According to DFT (r2SCAN), ScCr$_{6}$GaGe$_{5}$ (Pm, No. 6) has a volume of 15.3 Å^3/atom. At the DFT (r2SCAN) level, Sc$_{2}$ZrInN (P4/mmm, No. 123) shows a volume of 17.8 Å^3/atom. At the DFT (r2SCAN) level, Ba$_{3}$Pd$_{4}$Al$_{2}$ (C2/m, No. 12) shows a volume of 25.9 Å^3/atom. At the r2SCAN+U level, LiBa3Mo2O9 (P-3m1) shows a volume of 13.5 Å^3/atom. At the r2SCAN+rVV10 level, CsCu$_{2}$AtCl$_{2}$ (P2$_{1}$/m, No. 11) shows a volume of 28.1 Å^3/atom. At the r2SCAN+U level, K$_{2}$GaNp$_{3}$O$_{12}$ (P$\bar{1}$, No. 2) shows a volume of 17.3 Å^3/atom. According to r2SCAN+rVV10, BaPtS$_{2}$ (Cmcm, No. 63) has a volume of 25.4 Å^3/atom. At the DFT (r2SCAN) level, CsTl(SeO4)2 (R-3) shows a volume of 17.7 Å^3/atom. According to DFT (r2SCAN), Ti5Sn2As2 (Cmce) has a volume of 18.2 Å^3/atom. At the DFT (r2SCAN) level, Li$_{5}$ThO$_{5}$ (C2/m, No. 12) shows a volume of 12.1 Å^3/atom. According to DFT (r2SCAN), Sc3Mg2Ga4 (C2/m) has a volume of 18.9 Å^3/atom. According to DFT (r2SCAN), Ca$_{4}$ScIn$_{5}$ (P4/mmm, No. 123) has a volume of 27.0 Å^3/atom. According to DFT (r2SCAN), Sc5Ir6Sn (Immm) has a volume of 16.6 Å^3/atom. At the DFT (r2SCAN) level, LiVCoGa (F$\bar{4}$3m, No. 216) shows a volume of 11.6 Å^3/atom. At the DFT (r2SCAN) level, Sr$_{2}$Pt$_{3}$Ga$_{4}$Ge (P$\bar{4}$m2, No. 115) shows a volume of 20.1 Å^3/atom. According to DFT (r2SCAN), Ti$_{6}$IrN (P$\bar{1}$, No. 2) has a volume of 14.8 Å^3/atom. According to DFT (r2SCAN), GdTa$_{4}$O$_{12}$ (Pm, No. 6) has a volume of 13.6 Å^3/atom. In the lab, SrV2O6 (Pnma) shows a volume of 12.49 Å³/atom (diffraction). At the DFT (r2SCAN) level, SrV$_{2}$O$_{6}$ (strontium metavanadate) (C2/m, No. 12) shows a volume of 13.1 Å^3/atom. According to r2SCAN+U, V$_{2}$SbO$_{6}$ (P4$_{2}$nm, No. 102) has a volume of 10.6 Å^3/atom. According to r2SCAN+rVV10, C$_{26}$H$_{32}$N$_{4}$NiO$_{4}$P$_{2}$S$_{4}$ (P$\bar{1}$, No. 2) has a volume of 10.4 Å^3/atom. According to DFT (r2SCAN), Y$_{6}$Ni$_{2}$Ag (Immm, No. 71) has a volume of 24.9 Å^3/atom. According to DFT (r2SCAN), Hf$_{3}$NiRhAuAl$_{3}$ (P$\bar{6}$, No. 174) has a volume of 16.8 Å^3/atom. According to DFT (r2SCAN), Mg$_{5}$Au$_{3}$ (I4/mcm, No. 140) has a volume of 18.7 Å^3/atom. According to r2SCAN+rVV10, Sr$_{6}$BiSb$_{2}$As (P2$_{1}$/c, No. 14) has a volume of 39.7 Å^3/atom. According to DFT (r2SCAN), Ni$_{3}$RuIr$_{3}$ (P6$_{3}$/m, No. 176) has a volume of 12.7 Å^3/atom. At the DFT (r2SCAN) level, La$_{5}$Cu (P4/mmm, No. 123) shows a volume of 33.4 Å^3/atom. According to DFT (r2SCAN), LaCo$_{2}$Zn (R3m, No. 160) has a volume of 18.9 Å^3/atom. At the r2SCAN+rVV10 level, K$_{2}$ReBr$_{4}$Cl$_{2}$ (C2/m, No. 12) shows a volume of 28.7 Å^3/atom. At the DFT (r2SCAN) level, Pb2CuNpO8 (C2/m) shows a volume of 13.7 Å^3/atom. According to r2SCAN+rVV10, C16H12Cl2CuN2O6 (P-1) has a volume of 10.2 Å^3/atom. At the DFT (r2SCAN) level, Ca2Pd5Ge2 (P4/mmm) shows a volume of 18.0 Å^3/atom. At the DFT (r2SCAN) level, Zr$_{5}$Mn$_{4}$In (P4/mmm, No. 123) shows a volume of 19.7 Å^3/atom.